{"formula": "WZrO5", "sg": "Pm, no. 6", "case": "-1% equibiaxial strain in (001)", "xc": "r2SCAN", "electron effective mass [m0]": 0.82}
{"formula": "ordered ZnS0.5Se0.5", "sg": "P3m1, no. 156", "xc": "Stillinger-Weber (force field)", "average volume per atom [Å³ per atom]": 21.4}
{"formula": "y-Y2Si2O7", "case": "uniaxial strain ε = +2% along [100]", "xc": "PBEsol", "unit-cell edge length a [Å]": 5.134, "unit-cell edge length b [Å]": 7.971, "unit cell dimension c [Å]": 7.309, "mass density [g/cc]": 4.069, "average nearest-neighbor distance ⟨d_NN⟩ [Å]": 1.731, "smallest first-neighbour distance of oxygen [Å]": 1.616, "observed": "Y2Si2O7 (P21/m): a = 5.036, b = 8.065, c = 7.327 Å (single crystal, single-crystal X-ray diffraction, on the paper's own axes); unstrained Y2Si2O7 (β, C2/m): density = 4.02 g/cm³ (theoretical (X-ray) density)"}
{"formula": "YYbH2O4", "sg": "Pm, no. 6", "xc": "PBEsol", "electron effective mass [m0]": 0.44}
{"formula": "cubic WO3", "xc": "PBE", "energy difference ΔE with respect to the P-421m phase [meV/atom]": 27.71}
{"formula": "GeHfO4", "sg": "Cmmm, no. 65", "xc": "mBJ", "calculated band gap [eV]": 3.50}
{"formula": "MoVTe4", "sg": "P-6m2", "case": "+1.5% biaxial strain in the (0001) plane", "xc": "PBE", "total magnetic moment per atom [μB per atom]": 0.14}
{"formula": "Mg2CaSb2", "sg": "P-3m1, no. 164", "case": "uniaxial strain ε = +0.5% along [11-20]", "xc": "PET-OMAD-S+D3(BJ) (machine-learned potential)", "average volume per atom [Å³ per atom]": 26.4, "observed": "unstrained Mg2CaSb2 (P-3m1): volume = 28.51 Å³/atom (diffraction)"}
{"formula": "ThSbTe", "sg": "P4/nmm, no. 129", "case": "+1% equibiaxial strain in (100)", "xc": "r2SCAN", "remark": "doubtful", "electronic DOS in a window of about ±0.2 eV centered on the Fermi energy [states/eV per atom]": 0.448}
{"formula": "ordered GaTe0.5Se0.5", "case": "sheet, strained +2% along both in-plane axes", "xc": "LDA", "remark": "doubtful", "ionization potential [eV]": 5.92}
{"formula": "WMoSe4", "sg": "P-6m2", "case": "+1.2% biaxial strain in the (0001) plane", "xc": "PBE+D3(BJ)", "hole effective mass m_h* harmonically averaged over directions [m0]": 0.812, "E(ε) − E(0) [meV/atom]": 3.777, "mean in-plane stress σ_∥ (positive = tensile) [GPa]": 2.603}
{"formula": "α-MoSi2", "xc": "LDA", "average volume per atom [Å³ per atom]": 13.1, "observed": "volume = 13.42 Å³/atom (diffraction)"}
{"formula": "InY2N3", "sg": "P-3m1, no. 164", "case": "lattice parameters set to Sc2InN3 values", "xc": "PET-MAD-S 1.6 (machine-learned potential)", "bulk modulus [GPa]": 319}
{"formula": "CdCaF4", "sg": "Cmmm, no. 65", "case": "lattice parameters set to CaZnF4 values", "xc": "PBE0", "calculated band gap [eV]": 7.74}
{"formula": "SnCaS3", "sg": "P4mm, no. 99", "case": "lattice parameters set to CaTiS3 values", "xc": "MS2", "calculated band gap [eV]": 0.00, "observed": "SnCaS3 (orthorhombic, Pnma): band gap = 1.72 eV (film)"}
{"formula": "Sc2Ta2Al3", "sg": "P6/mmm", "xc": "LDA", "electronic DOS in a window of about ±0.2 eV centered on the Fermi energy [states/eV per atom]": 0.593}